Computed values

- W3InO9 [P6mm]: PET-OMat-S (machine-learned potential) (remark: without LO-TO splitting) highest phonon wavenumber at q = 0 (without LO–TO splitting) 644 cm^-1
- Ti$_{7}$Cr [I4/mmm, #139]: DFT (PBEsol) (remark: without LO-TO splitting) highest phonon wavenumber at q = 0 (without LO–TO splitting) 268 cm^-1
- Nb$_{3}$CrN$_{3}$ [Immm, #71]: SevenNet-l3i5 (machine-learned potential) (remark: without LO-TO splitting) highest phonon wavenumber at q = 0 (without LO–TO splitting) 501 cm^-1
- Pt$_{2}$Pd$_{2}$Co$_{5}$ [C2/m, #12]: EAM (force field) (remark: without LO-TO splitting) highest phonon wavenumber at q = 0 (without LO–TO splitting) 252 cm^-1
- UIrGa$_{5}$ [P4/mmm, #123], +1.5% uniaxial strain along [100]: DFT (r2SCAN) (remark: without LO-TO splitting) highest phonon wavenumber at q = 0 (without LO–TO splitting) 246 cm^-1
- Ni$_{2}$Pt$_{7}$ [Fmmm, #69]: DFT (r2SCAN) (remark: doubtful: the result may have an error that comes from the set-up or the analysis; without LO-TO splitting) highest phonon wavenumber at q = 0 (without LO–TO splitting) 207 cm^-1
- Pb2Cd2S3Te [R3m]: SevenNet-l3i5 (machine-learned potential) (remark: without LO-TO splitting) highest phonon wavenumber at q = 0 (without LO–TO splitting) 248 cm^-1
- Sr$_{2}$BiSbO$_{6}$ [C2/m, #12]: DFT (PBEsol) (remark: without LO-TO splitting) highest phonon wavenumber at q = 0 (without LO–TO splitting) 662 cm^-1
- FeRu2Rh [I-4m2]: DFT (PBEsol) (remark: not the ground state; without LO-TO splitting) highest phonon wavenumber at q = 0 (without LO–TO splitting) 234 cm^-1
- CoPdNi3 [Imm2]: MACE-MPA-0 (machine-learned potential) (remark: without LO-TO splitting) highest phonon wavenumber at q = 0 (without LO–TO splitting) 236 cm^-1
- BeMnO$_{2}$ [I-42d, #122]: PET-OMat-S (machine-learned potential) (remark: not the ground state; without LO-TO splitting) highest phonon wavenumber at q = 0 (without LO–TO splitting) 673 cm^-1
- Al$_{2}$GaPAs$_{2}$ [Imm2, #44]: DFT (PBEsol) (remark: without LO-TO splitting) highest phonon wavenumber at q = 0 (without LO–TO splitting) 424 cm^-1
- Hf$_{5}$Ir [C2/m, #12]: DFT (PBEsol) (remark: without LO-TO splitting) highest phonon wavenumber at q = 0 (without LO–TO splitting) 156 cm^-1
- Ca$_{2}$SbTaO$_{6}$ [R-3, #148], at 6 GPa: PET-OMAD-S (machine-learned potential) (remark: without LO-TO splitting) highest phonon wavenumber at q = 0 (without LO–TO splitting) 752 cm^-1
- BiIrTi6 [No. 200]: HISS (remark: without LO-TO splitting) highest phonon wavenumber at q = 0 (without LO–TO splitting) 360 cm^-1
- ZrNb$_{2}$CrC$_{4}$ [R3m, #160]: MACE-MPA-0 (machine-learned potential) (remark: without LO-TO splitting) highest phonon wavenumber at q = 0 (without LO–TO splitting) 653 cm^-1
- Y$_{3}$Tl [Pm-3m, #221], -0.75% biaxial strain in the (111) plane: DFT (r2SCAN) (remark: without LO-TO splitting) highest phonon wavenumber at q = 0 (without LO–TO splitting) 173 cm^-1
- Ag$_{2}$CaI$_{4}$ [C2/m, #12]: DFT (PBEsol) (remark: without LO-TO splitting) highest phonon wavenumber at q = 0 (without LO–TO splitting) 187 cm^-1
- LaAu$_{5}$ [P6/mmm, #191]: PET-OMat-S (machine-learned potential) (remark: without LO-TO splitting) highest phonon wavenumber at q = 0 (without LO–TO splitting) 181 cm^-1
- Mn7LiCu4 [Pmm2]: SevenNet-0 (machine-learned potential) (remark: without LO-TO splitting) highest phonon wavenumber at q = 0 (without LO–TO splitting) 503 cm^-1
- carbon dioxide [P4$_{2}$/mnm, #136], at 2 GPa: HSE06+D3 (remark: without LO-TO splitting) highest phonon wavenumber at q = 0 (without LO–TO splitting) 2436 cm^-1 [expt.: CO2 (alpha-CO2 (cubic), Pa-3): highest zone-centre phonon 2344 cm⁻¹ (film, 65 K, infrared transmission spectroscopy)]
- Mg$_{2}$LiCd$_{3}$Cu$_{2}$ [C222, #21]: SevenNet-l3i5 (machine-learned potential) (remark: without LO-TO splitting) highest phonon wavenumber at q = 0 (without LO–TO splitting) 328 cm^-1
- Fe14AlSn [Cmmm]: DFT (PBEsol) (remark: without LO-TO splitting) highest phonon wavenumber at q = 0 (without LO–TO splitting) 383 cm^-1
- AgCu$_{2}$Al$_{3}$ [P-3m1, #164]: MACE-MPA-0 (machine-learned potential) (remark: without LO-TO splitting) highest phonon wavenumber at q = 0 (without LO–TO splitting) 267 cm^-1